Calculated properties

CoAu3Ni3 (space group Imm2) / DFT (PBEsol) / lattice parameter a 2.727 Å / b-axis lattice constant 3.379 Å / lattice parameter c 20.28 Å / ρ 14.68 g/cm³ / ⟨d_NN⟩ 2.516 Å
TiTa4Mn5 (space group P4/mmm) / DFT (r2SCAN) / lattice parameter a 3.032 Å / lattice parameter c 15.13 Å / ρ 12.50 g/cm³ / ⟨d_NN⟩ 2.610 Å
B4P3As (space group I-42m) / DFT (PBEsol) / lattice parameter a 4.584 Å / lattice parameter c 9.164 Å / ρ 3.641 g/cm³ / ⟨d_NN⟩ 1.969 Å / minimum distance from As to its nearest neighbors 2.053 Å / distance from As to its farthest first-shell neighbor 2.053 Å
AgCuZnGeTe4 (space group I-4), ε_biax = -2% in the (001) plane / DFT (r2SCAN) / lattice parameter a 6.006 Å / lattice parameter c 12.58 Å / ρ 5.997 g/cm³ / ⟨d_NN⟩ 2.598 Å / minimum distance from Cu to its nearest neighbors 2.552 Å / distance from Cu to its farthest first-shell neighbor 2.552 Å
AlGa3P2As2 (space group Cm) / DFT (r2SCAN) / lattice parameter a 13.05 Å / b-axis lattice constant 3.934 Å / lattice parameter c 6.809 Å / ρ 4.323 g/cm³ / ⟨d_NN⟩ 2.386 Å / β (conventional cell) 100.0 °
Ni2Mo3O8 (space group P63mc) / DFT (r2SCAN) (remark: doubtful: this method may have relaxed the cell to another structure than the given one) / lattice parameter a 5.755 Å / lattice parameter c 10.12 Å / ρ 6.101 g/cm³ / ⟨d_NN⟩ 1.955 Å / minimum distance from O to its nearest neighbors 1.857 Å / distance from O to its farthest first-shell neighbor 2.151 Å [experiment: a = 5.747, c = 9.863 Å (15 K, neutron powder diffraction)]
Nb2V3Fe (space group R-3m), ε_biax = -1.6% in the (0001) plane / DFT (r2SCAN) / lattice parameter a 4.947 Å / lattice parameter c 12.11 Å / ρ 7.654 g/cm³ / ⟨d_NN⟩ 2.609 Å / minimum distance from V to its nearest neighbors 2.473 Å / distance from V to its farthest first-shell neighbor 2.474 Å
RuAgCu2 (space group P2/m), ε_biax = +1.2% in the (001) plane / DFT (r2SCAN) / lattice parameter a 4.759 Å / b-axis lattice constant 2.576 Å / lattice parameter c 4.902 Å / ρ 10.09 g/cm³ / ⟨d_NN⟩ 2.576 Å / minimum distance from Cu to its nearest neighbors 2.576 Å